First-principles data

[rigid-ion Morse (force field)] ilmenite NiO3Ti, pressure: 8 GPa: average volume per atom = 10.0 Å³ per atom; vs experiment: NiO3Ti (R-3) at ambient pressure: volume 10.11 Å³/atom (diffraction)
[HSE06+D3] rhombohedral AgCaITe (R-3m, no. 166): average volume per atom = 32.9 Å³ per atom